First-principles data

With r2SCAN+rVV10, we obtain for monoclinic Li3NaSi4O10 (C2/m) a formation energy per atom of -2.81 eV per atom.
Calculations on hexagonal PtCa2AsTe (P63/mmc) with r2SCAN meta-GGA yield a formation energy per atom of -1.41 eV per atom.
With r2SCAN meta-GGA, we obtain for Ru2IrPt2Au2 (I4/mmm) a formation energy per atom of 0.02 eV per atom.
Calculations on orthorhombic BaO2 (barium peroxide) (Pnma) with r2SCAN+rVV10 yield a formation energy per atom of -2.14 eV per atom. In the lab, BaO2 (I4/mmm) shows a formation enthalpy of -634.2 kJ/mol (298 K, Kubaschewski thermochemical tables).
Calculations on triclinic MoCd8Hg3AsTe8Se3 (P1) with r2SCAN+rVV10 yield a formation energy per atom of -0.32 eV per atom.
With r2SCAN+rVV10, we obtain for rhombohedral GaCu3La5Si4BrF (R3m) a formation energy per atom of -1.18 eV per atom.
Calculations on monoclinic Si24O47 (P2) with r2SCAN+rVV10 yield a formation energy per atom of -2.98 eV per atom.
Calculations on TcBe3 (P63/mmc) with r2SCAN meta-GGA yield a formation energy per atom of -0.21 eV per atom.
With r2SCAN meta-GGA, we obtain for orthorhombic In2MgGe3O10 (Amm2) a formation energy per atom of -1.89 eV per atom.
With r2SCAN+rVV10, we obtain for rhombohedral Ge5O25As6 (R-3c) a formation energy per atom of -1.50 eV per atom.
Calculations on PbCu12Zn6Ge5S24 (C2) with r2SCANh yield a formation energy per atom of -0.53 eV per atom.
With DFT (PBEsol), we obtain for hexagonal Mo2Ta7RbN10 (P-6m2) a formation energy per atom of -1.08 eV per atom.
Calculations on orthorhombic Zn2La6O6Te2Se3 (Imm2) with r2SCAN meta-GGA yield a formation energy per atom of -2.80 eV per atom.
Calculations on cubic Pa7Ca8TeF48 (Fm-3m) with DFT (PBEsol) yield a formation energy per atom of -3.68 eV per atom.
With r2SCAN meta-GGA, we obtain for orthorhombic La4SiTe3 (Cmmm) a formation energy per atom of -1.65 eV per atom.
Calculations on orthorhombic SrBaTeO5 (Pnma) with r2SCAN meta-GGA yield a formation energy per atom of -2.31 eV per atom.